| Crystal | Space group | experimental value | Method | Mean atomic volume [Å^3/atom] |
|---|---|---|---|---|
| 1T'-TaTe2 | - | volume 26.32 Å³/atom (diffraction) | rVV10 | 27.6 |
| Sr4PbTe5 | I4/mmm | - | DFT-PBEsol | 35.6 |